Compound & Symmetry & System & lab value & Functional & Remark & Result \\
\hline
NbSiC2 & R3m & - & - & DFT-PBE & - & density of states within about 0.2 eV of the Fermi level 0.467 states/eV per atom; mean Fermi velocity 3.311 10⁵ m/s \\
L10 FePt & P4/mmm & - & formation enthalpy -45.9 kJ/mol (give or take 0.02) & PW91 & doubtful: it includes the strain energy of another functional's geometry & formation energy -0.20 eV/atom \\
HfS2 & - & two-dimensional structure, in-plane uniaxial ε = +0.75%, ⊥ shortest lattice translation & - & DFT-HSE06 & - & calculated band gap 2.00 eV \\
RePtSe4 & P3m1 & at a pressure of 0.5 GPa & - & rev-vdW-DF2 & - & net magnetic moment 0.15 μB/atom \\
HfSnSe4 & Cmmm & - & - & DFT-r2SCAN & - & volume 26.7 Å³/atom \\
PbCu2PAs & P4mm & - & - & PET-OMat-S (machine-learned potential) & - & volume 21.2 Å³/atom \\
CoGe & P63/mmc & - & - & SevenNet-l3i5 (machine-learned potential) & - & volume 16.5 Å³/atom \\
NiCoSi4 & P4/mmm & -1.6% axial strain in the [100] direction & - & DFT-PBEsol & - & calculated band gap 0.00 eV \\